Formula & Space group & Functional & Result & expt. \\
\hline
Bi$_{2}$Ge$_{7}$Te$_{10}$ & Cm & hybrid DFT (HSE06) & calculated least direct gap 0.95 eV & - \\
KCuF$_{4}$ & Cmc2$_{1}$ & r²SCAN+rVV10 & calculated least direct gap 1.44 eV & - \\
WSeBr & F$\bar{4}$3m & DFT (r2SCAN) & calculated least direct gap 1.21 eV & - \\
Ba$_{4}$ThSb$_{2}$Se$_{3}$ & R3m & r²SCAN+rVV10 & calculated least direct gap 1.06 eV & - \\
CaCu$_{2}$MgN$_{2}$ & P$\bar{4}$m2 & hybrid DFT (HSE06) & calculated least direct gap 2.00 eV & - \\
Pb$_{2}$PO$_{3}$F$_{3}$ & Cc & hybrid DFT (HSE06) & calculated least direct gap 5.24 eV & - \\
Li$_{5}$B$_{3}$O$_{4}$F$_{6}$ & P1 & DFT (r2SCAN) & calculated least direct gap 8.15 eV & - \\
K$_{2}$HgSnSe$_{4}$ & I$\bar{4}$2m & DFT (PBE) & calculated least direct gap 1.51 eV & - \\
Zr$_{3}$O$_{4}$Te$_{2}$ & P4/nmm & hybrid DFT (HSE06) & calculated least direct gap 1.49 eV & - \\
KCaH$_{3}$ & Pnma & hybrid DFT (HSE06) & calculated least direct gap 4.54 eV & - \\
hexagonal Al$_{4}$SiC$_{4}$ & - & DFT (PBE) & calculated least direct gap 1.32 eV & smallest direct gap = 3.2 eV (hexagonal wurtzite-type Al4SiC4, phase modulated spectroscopic ellipsometry) \\
Cs$_{2}$MgMn$_{2}$Te$_{4}$ & P4$_{2}$/nnm & r²SCAN+rVV10 & calculated least direct gap 2.15 eV & - \\
NaMnTiF6 & P312 & DFT (r2SCAN) & calculated least direct gap 1.03 eV & - \\
LiNi$_{2}$RhO$_{4}$ & Cmmm & r²SCAN+U & calculated least direct gap 1.90 eV & - \\
K$_{2}$LuInBr$_{6}$ & Pc & hybrid DFT (HSE06) & calculated least direct gap 4.39 eV & - \\
K$_{2}$Pt$_{3}$S$_{4}$ & R$\bar{3}$m & hybrid DFT (HSE06) & calculated least direct gap 2.69 eV; density 5.63 g/cm³; energy above competing phases 11 meV/atom & - \\
Al2AsP & Pmc21 & HSEsol & calculated least direct gap 2.38 eV; density 3.11 g/cm³; energy above competing phases 8 meV/atom & - \\
As$_{2}$Se$_{2}$S & Pmn2$_{1}$ & HSE06+D3 & calculated least direct gap 1.17 eV; density 4.76 g/cm³; energy above competing phases 57 meV/atom & - \\
TlCuTe & Pnma & hybrid DFT (HSE06) & calculated least direct gap 1.35 eV & - \\
KSbB$_{2}$O$_{6}$ & Cc & hybrid DFT (HSE06) & calculated least direct gap 5.24 eV & - \\
Cs$_{2}$GdInO$_{4}$ & P2$_{1}$ & DFT (r2SCAN) & calculated least direct gap 3.28 eV & - \\
KSiON & Pca21 & hybrid DFT (HSE06) & calculated least direct gap 5.64 eV & - \\
chalcopyrite AgInTe$_{2}$ & - & hybrid DFT (HSE06) & calculated least direct gap 0.99 eV; density 5.80 g/cm³ & smallest direct gap = 1.12 eV (300 K, absorption), density = 6.12 g/cm³ (chalcopyrite, X-ray) \\
Ca$_{2}$Si & Fm$\bar{3}$m & DFT (r2SCAN) & calculated least direct gap 0.78 eV & Ca2Si (Pnma): band gap = 0.9 eV (298 K, from conductivity slope or optical absorption edge, not stated which) \\
RbLiSiF$_{6}$ & P$\bar{3}$1c & hybrid DFT (HSE06) & calculated least direct gap 9.40 eV & - \\
NaTlPb$_{2}$F$_{6}$ & P3m1 & hybrid DFT (HSE06) & calculated least direct gap 4.63 eV & - \\
LuOCl & Pmmn & hybrid DFT (HSE06) & calculated least direct gap 6.70 eV & - \\
LuY$_{2}$O$_{3}$Cl$_{3}$ & Pmmn & hybrid DFT (HSE06) & calculated least direct gap 6.05 eV & - \\
Cd$_{3}$Zn$_{3}$(BO$_{3}$)$_{4}$ & R3 & r²SCANh & calculated least direct gap 3.55 eV; density 5.09 g/cm³; energy above competing phases 28 meV/atom & - \\
K2Na4Te3 & I4/mmm & hybrid DFT (HSE06) & calculated least direct gap 2.78 eV & - \\
Be$_{3}$H$_{4}$F$_{2}$ & C2 & hybrid DFT (HSE06) & calculated least direct gap 7.84 eV; density 1.40 g/cm³; energy above competing phases 49 meV/atom & - \\
Cs4Au2(CN)Cl & Cm & hybrid DFT (HSE06) & calculated least direct gap 2.49 eV & - \\